DFT (r2SCAN) predicts that mercuric telluride (P3<sub>2</sub>21) (at 1 GPa) has a lattice parameter a of 4.573 Å, a c-axis length of 10.30 Å, a ρ of 8.765 g/cc, a mean nearest-neighbour (NN) spacing of 2.727 Å, a shortest Hg nearest-neighbour distance of 2.727 Å and a maximum distance from Hg to its first-shell neighbors of 2.727 Å. Experiment gives HgTe (zincblende, F-43m) at ambient pressure a density of 8.12 g/cm³ (300 K).
DFT (PBEsol) gives Zn<sub>2</sub>CdMgO<sub>4</sub> (R3m) a lattice parameter a of 3.287 Å, a c-axis length of 32.87 Å, a ρ of 5.370 g/cc, a mean nearest-neighbour (NN) spacing of 1.986 Å, a shortest Zn nearest-neighbour distance of 1.957 Å and a maximum distance from Zn to its first-shell neighbors of 2.003 Å.
DFT (PBEsol) gives CuTa (C2/m) (-1.5% uniaxial strain along [100]) a lattice parameter a of 12.29 Å, a cell parameter along the b axis of 4.175 Å, a ρ of 13.59 g/cc, a mean nearest-neighbour (NN) spacing of 2.487 Å and a strain averaged over the two transverse directions of 0.666 %.
DFT (PBEsol) predicts that MgZnSiO4 (I212121) (+1% uniaxial strain along [010]) has a lattice parameter a of 6.500 Å, a cell parameter along the b axis of 6.899 Å, a c-axis length of 7.100 Å, a ρ of 3.792 g/cc, a mean nearest-neighbour (NN) spacing of 1.739 Å and a shortest Si nearest-neighbour distance of 1.645 Å.
PBE+U predicts that MoNi<sub>2</sub>O<sub>6</sub> (P4<sub>2</sub>/mnm) has a lattice parameter a of 4.630 Å and a c-axis length of 8.855 Å.
DFT (PBEsol) predicts that caesium hexafluorobromate (R-3) (-1.5% uniaxial strain along [0001]) has a lattice parameter a of 7.993 Å, a c-axis length of 7.872 Å, a ρ of 3.738 g/cc, a mean nearest-neighbour (NN) spacing of 2.039 Å, a shortest Cs nearest-neighbour distance of 3.146 Å and a maximum distance from Cs to its first-shell neighbors of 3.216 Å. Measurements on unstrained CsBrF6 (R-3) find a = 7.799, c = 7.963 Å (diffraction).
DFT (PBEsol) predicts that ZnHg<sub>2</sub>CdS<sub>4</sub> (Amm2) (+1.5% biaxial strain in the (100) plane) has a lattice parameter a of 3.987 Å, a cell parameter along the b axis of 8.251 Å, a c-axis length of 11.67 Å, a ρ of 6.119 g/cc, a mean nearest-neighbour (NN) spacing of 2.444 Å and a shortest S nearest-neighbour distance of 2.363 Å.
DFT (PBEsol) gives ZnHg<sub>2</sub>Te<sub>3</sub> (P3m1) a lattice parameter a of 4.502 Å, a c-axis length of 11.05 Å, a ρ of 7.269 g/cc and a mean nearest-neighbour (NN) spacing of 2.726 Å.
PBE+D3(BJ) predicts that Mo3ReS8 (P-6m2) (at 1 GPa) has a lattice parameter a of 3.134 Å, a c-axis length of 23.70 Å, a ρ of 6.016 g/cc, a mean nearest-neighbour (NN) spacing of 2.395 Å, a shortest Re nearest-neighbour distance of 2.394 Å and a maximum distance from Re to its first-shell neighbors of 2.394 Å.
DFT (PBE) predicts that GaIn<sub>2</sub>Sb<sub>3</sub> (Pm) has a lattice parameter a of 7.967 Å, a cell parameter along the b axis of 4.591 Å, a c-axis length of 11.25 Å, a ρ of 5.363 g/cc, a mean nearest-neighbour (NN) spacing of 2.772 Å and an angle between the a and c axes of the conventional cell of 90.08 deg.
DFT (PBE) predicts that Cr<sub>2</sub>BiYO<sub>6</sub> (R3) has a lattice parameter a of 5.526 Å, a c-axis length of 14.35 Å, a ρ of 6.536 g/cc, a mean nearest-neighbour (NN) spacing of 2.085 Å, a shortest Cr nearest-neighbour distance of 2.036 Å and a maximum distance from Cr to its first-shell neighbors of 2.083 Å.
DFT (PBE) gives Nb<sub>2</sub>Ta<sub>2</sub>Ti<sub>3</sub>N<sub>7</sub> (R3m) a lattice parameter a of 3.059 Å, a c-axis length of 53.38 Å, a ρ of 9.092 g/cc and a mean nearest-neighbour (NN) spacing of 2.159 Å.
DFT (PBEsol) gives Ni<sub>3</sub>PtGe<sub>2</sub>Si<sub>2</sub> (Pm) (+1% uniaxial strain along [010]) a lattice parameter a of 5.301 Å, a cell parameter along the b axis of 3.477 Å, a c-axis length of 11.54 Å, a ρ of 8.940 g/cc, a mean nearest-neighbour (NN) spacing of 2.330 Å and a shortest Ge nearest-neighbour distance of 2.306 Å.
DFT (PBEsol) gives δ-hafnium mononitride (at 8 GPa) a lattice parameter a of 4.458 Å, a ρ of 14.43 g/cc, a mean nearest-neighbour (NN) spacing of 2.229 Å, a shortest Hf nearest-neighbour distance of 2.229 Å, a maximum distance from Hf to its first-shell neighbors of 2.229 Å and a volume change of -2.572 %. Measurements on HfN (Fm-3m) at ambient pressure find a density of 13.84 g/cm³. Measurements on HfN (fcc, Fm-3m) at ambient pressure find a = 4.52 Å.
DFT (PBEsol) predicts that Rh2O3(II)-type gallia (-2.4% biaxial strain in the (001) plane) has a lattice parameter a of 7.189 Å, a cell parameter along the b axis of 4.897 Å, a c-axis length of 5.223 Å, a ρ of 6.770 g/cc, a mean nearest-neighbour (NN) spacing of 1.926 Å and a shortest Ga nearest-neighbour distance of 1.923 Å. When unstrained Ga2O3 (alpha, R-3c) is measured, the density is 6.44 g/cm³.
DFT-LDA predicts that rutile germanium oxide (at 8 GPa) has a lattice parameter a of 4.330 Å, a c-axis length of 2.856 Å, a ρ of 6.488 g/cc, a mean nearest-neighbour (NN) spacing of 1.862 Å, a shortest O nearest-neighbour distance of 1.862 Å and a maximum distance from O to its first-shell neighbors of 1.867 Å. In experiments on GeO2 (P42/mnm) at ambient pressure, a = 4.396 Å (298 K, X-ray powder diffraction). In experiments on GeO2 (rutile, P42/mnm) at ambient pressure, the density is 6.286 g/cm³ (293 K, X-ray).
DFT (PBEsol) gives Nb<sub>4</sub>O<sub>5</sub>S<sub>5</sub> (P-1) a lattice parameter a of 5.384 Å, a cell parameter along the b axis of 6.154 Å, a c-axis length of 9.988 Å, a ρ of 3.215 g/cc and a mean nearest-neighbour (NN) spacing of 2.050 Å.
DFT (PBEsol) predicts that Ge<sub>3</sub>Sn<sub>2</sub>SiN<sub>8</sub> (Pm) (+2% uniaxial strain along [100]) has a lattice parameter a of 8.334 Å, a cell parameter along the b axis of 3.148 Å, a c-axis length of 8.232 Å, a ρ of 5.253 g/cc, a mean nearest-neighbour (NN) spacing of 1.837 Å and a shortest Ge nearest-neighbour distance of 1.828 Å.
DFT (PBEsol) gives Sn<sub>5</sub>Ge<sub>3</sub>Si<sub>4</sub> (P3m1) (-4.5% uniaxial strain along [1-100]) a lattice parameter a of 4.060 Å, a c-axis length of 21.01 Å, a ρ of 4.949 g/cc, a mean nearest-neighbour (NN) spacing of 2.498 Å, a shortest Ge nearest-neighbour distance of 2.427 Å and a maximum distance from Ge to its first-shell neighbors of 2.645 Å.
DFT (r2SCAN) predicts that defect chalcopyrite cadmium selenogallate has a lattice parameter a of 5.814 Å, a c-axis length of 10.81 Å, a ρ of 5.160 g/cc and a mean nearest-neighbour (NN) spacing of 2.456 Å. When it is measured, a = 5.743, c = 10.73 Å (defect chalcopyrite, 298 K) and the density is 5.32 g/cm³ (defect chalcopyrite).
DFT (PBEsol) predicts that tetragonal Ru2Si3 (P-4c2) (-0.75% biaxial strain in the (001) plane) has a lattice parameter a of 5.508 Å, a c-axis length of 8.904 Å, a ρ of 7.041 g/cc, a mean nearest-neighbour (NN) spacing of 2.313 Å, a shortest Si nearest-neighbour distance of 2.290 Å and a maximum distance from Si to its first-shell neighbors of 2.410 Å. In experiments on unstrained Ru2Si3 (tetragonal, P-4c2), a = 5.52 Å and the density is 6.96 g/cm³ (300 K).
DFT (PBEsol) gives Sn4Ge3C (P-43m) (+1.2% uniaxial strain along [111]) a lattice parameter a of 5.851 Å, a ρ of 5.843 g/cc, a mean nearest-neighbour (NN) spacing of 2.414 Å, a shortest Sn nearest-neighbour distance of 2.288 Å, a maximum distance from Sn to its first-shell neighbors of 2.298 Å and a strain averaged over the two transverse directions of -0.281 %.
DFT (PBEsol) gives FeLiS<sub>2</sub>O<sub>8</sub> (C2/m) (at 2 GPa) a lattice parameter a of 7.799 Å, a cell parameter along the b axis of 5.181 Å, a c-axis length of 6.373 Å, a ρ of 3.289 g/cc, a mean nearest-neighbour (NN) spacing of 1.554 Å and a shortest S nearest-neighbour distance of 1.437 Å.
DFT (PBEsol) gives Ge<sub>6</sub>O (P-31c) a lattice parameter a of 5.319 Å, a c-axis length of 9.458 Å, a ρ of 6.475 g/cc and a mean nearest-neighbour (NN) spacing of 2.330 Å.